Computed values

crystal & space group & case & method & result & measured \\
\hline
hexagonal Cu$_2$BaSi & P6$_3$/mmc & - & DFT-PBEsol & formation energy -0.29 eV per atom & - \\
monoclinic LaTeO$_4$F & C2/m & neutral vacancy on the Te sublattice, supercell of 28 atoms & PBE0 & calculated widest gap near the Fermi level 3.427 eV; calculated gap between filled and empty levels 3.427 eV; net spin moment of the cell 2 μB; largest spin moment on one atom 0.672 μB & - \\
MnNi2S6 & C2/m & sheet, 2 layers & r²SCAN+rVV10 & largest spin moment on one atom 3.033 μB & - \\
tetragonal IrNb$_2$Si$_2$ & P4/mbm & (100) surface, 9.2 Å thick & optB88-vdW & density of states within about 0.2 eV of the Fermi level 0.674 states/eV per atom & - \\
tetragonal NiO & P4$_2$/mmc & - & DFT-PBEsol & volume 9.6 Å³ per atom & NiO (Fm-3m): volume 9.12 Å³/atom (diffraction) \\
tetragonal MgFr$_2$F$_4$ & I4/mmm & (100) surface, 10.5 Å thick & HISS & calculated band gap 6.59 eV & - \\
LaRuIn & P-62m & (10-10) surface, 19.3 Å film & HISS & density of states within about 0.2 eV of the Fermi level 0.458 states/eV per atom & - \\
monoclinic ordered Sc$_{0.625}$In$_{0.375}$N & P2/m & Zr on the Sc site (site 3 of 4), on 1 of 10 sublattice sites & DFT-r2SCAN & lattice constant a 6.428 Å; lattice constant b 3.242 Å; lattice constant c 9.141 Å; mean distance from the doped site to its 6 nearest neighbours 2.240 Å; change in volume per atom 0.500 % & - \\